DFT results

At the HSE06 hybrid DFT level, PdTeO3 (space group C2/m) shows a computed direct band gap of 1.76 eV.

At the r2SCAN+rVV10 level, Sn4P3 (space group R-3m) shows a ρ of 5.87 g/cc, a cohesion energy of 3.55 eV/atom and a total DOS at the Fermi energy of 0.23 per eV per atom. Measurements on it find a density of 5.87 g/cm³ (As3Sn4 type, X-ray diffraction).

At the r2SCAN meta-GGA level, CoCr2P3 (space group P63/mmc) shows a computed energy gap of 0.00 eV.

At the GGA-PBE level, InAsO4 (space group Cmcm) shows a mean atomic volume of 13.8 Å^3/atom.

According to r2SCAN meta-GGA, Cs2SnSbAs (space group C2/m) has an E_form of -0.56 eV/atom.

According to r2SCAN, of the electrons alone, at long wavelengths, SiO2 (space group I-4m2) has a Δn of 0.002 and an index of refraction of 1.447. In experiments on SiO2 (cristobalite), the refractive index is 1.487 (at 589 nm). In experiments on SiO2 (phase not stated), the size of the birefringence is 0.009.

According to r2SCAN meta-GGA, OsFe (space group Pm-3m) has an E_form of 0.14 eV/atom.

According to r2SCAN+rVV10 with independent particles and HSE06's gap, at 589 nm, Ba3SrTa2O9 (space group P63/m) (gap: HSE06, wavelength: 589, thickness: 500) has a n at 589 nm (for ħω < direct Eg) of 1.96 and an optical birefringence at λ = 589 nm (provided ħω is below the direct bandgap) of 0.068.

At the anisotropic Eliashberg theory in PBEsol level, ZnSr2Si3 (space group Imm2) shows a superconducting critical temperature Tc (anisotropic Migdal–Eliashberg) of 1.1 K.

According to r2SCAN meta-GGA, PdRhP (space group P-62m) (spin-restricted) has a mean atomic volume of 13.7 Å^3/atom.

According to PBEsol, from the optical spectrum, RhGaGe (space group F-43m) (wavelength: 800, thickness: 10) has a free-carrier plasma frequency ωp of 7.11 eV.

According to r2SCAN meta-GGA, W3LaO9 (space group P4/mmm) has a magnetization M of 0.00 μB/atom.

According to r2SCAN+rVV10, AgBaSeF (space group P4/nmm) has a mean atomic volume of 22.0 Å^3/atom.

At the r2SCAN meta-GGA level, KTaO4H2 (space group Ama2) shows a mean atomic volume of 10.8 Å^3/atom.

According to r2SCAN+rVV10, TlKRb2Cl4 (space group R-3m) (remark: without LO-TO splitting) has a maximum zone-center phonon frequency (no LO-TO splitting) of 149 cm-1.

According to r2SCAN+rVV10, BiSbSe2Br2 (space group P3m1) has an average electron effective mass of 0.41 m_0.

At the HSE06 hybrid DFT level, CdClF (space group P4/nmm) shows a computed direct band gap of 3.93 eV.

At the HSE06 hybrid DFT level, NbSmO4 (space group P21/c) (remark: 4f levels left out) shows a computed direct band gap of 4.93 eV. Experimentally, NbSmO4 (monoclinic fergusonite, C2/c) has a band gap of 4.95 eV (powder, UV-vis diffuse reflectance).

At the a calculation of effective masses (r2SCAN on HSE06's structure, without spin-orbit coupling) level, HfMgN2 (space group I41/amd) shows a hole effective mass in the lightest direction of 0.59 m_0, a maximum eigenvalue of the hole effective-mass tensor of 0.74 m_0, a separation ΔE between the top valence band and the next lower band at the hole band edge of 0.00 eV, a minimum energy separation to the next conduction band for states near the CBM of 2.06 eV and a minimum splitting between the top two valence bands near the VBM of 0.00 eV.

According to r2SCAN+rVV10, WO2Cl2 (space group Pmc21) has a mean atomic volume of 23.5 Å^3/atom.

At the r2SCAN, of the electrons alone, at long wavelengths level, Na2K2Se3S3 (space group P1) shows a Δn of 0.690 and an index of refraction of 2.239.

At the r2SCAN+rVV10 level, KAs4O6Br (space group P6/mmm) shows a lowest zone-center optical phonon frequency of 34 cm-1 and a max. Gamma-point phonon frequency (incl. LO/TO splitting) of 810 cm-1.

According to GGA-PBEsol, MoLiSiAs (space group P4/nmm) has an ω_log of 21.1 meV and a λ × mean-squared phonon energy of 181 meV².

At the r2SCAN meta-GGA level, Li8ZrO6 (space group R-3) shows an average electron effective mass of 3.14 m_0.